[MS2] Nb1 Ru2 Ti1 (P4/mmm, #123): density of states within about 0.2 eV of the Fermi level = 0.671 states/eV per atom, mean Fermi velocity = 3.777 10⁵ m/s
[r2SCAN] Ga3 Hf5 (P6_3/mcm, #193), +2.4% biaxial strain in the (0001) plane, other dimensions held: density of states within about 0.4 eV of the Fermi level = 0.664 states/eV per atom, energy relative to the unstrained cell = 22.36 meV/atom, mean in-plane stress, positive in tension = 7.346 GPa
[MACE-MPA-0 (machine-learned potential)] Nb1 O8 Ta2 Zr1 (P-4m2, #115): volume = 11.0 Å³ per atom
[PBE] In1 Se4 Ta1 (Cmmm, #65): density of states within about 0.2 eV of the Fermi level = 0.223 states/eV per atom
[PBE] Ge1 Pb1 Sn2 (Pmm2, #25): lowest optical phonon at the zone centre (negative if imaginary) = 31.24 cm⁻¹
[WC] Ga1 Ni6 Si1 (P4/mmm, #123), -1% uniaxial strain along [110]: density of states within about 0.2 eV of the Fermi level = 0.920 states/eV per atom
[PBEsol] Na1 Nb1 O3 (R3c, #161), +1.6% biaxial strain in the (0001) plane: strain normal to the (0001) plane = -1.011 %
[GW (G0W0@PBE)] F1 O2 Ta1 (P4/mmm, #123), +1.5% uniaxial strain along [110], other dimensions held: theoretical band gap = 2.81 eV [experiment: unstrained F1 O2 Ta1 (perovskite-type with empty A site, Pm-3m): band gap = 4.1 eV (powder, diffuse reflectance)]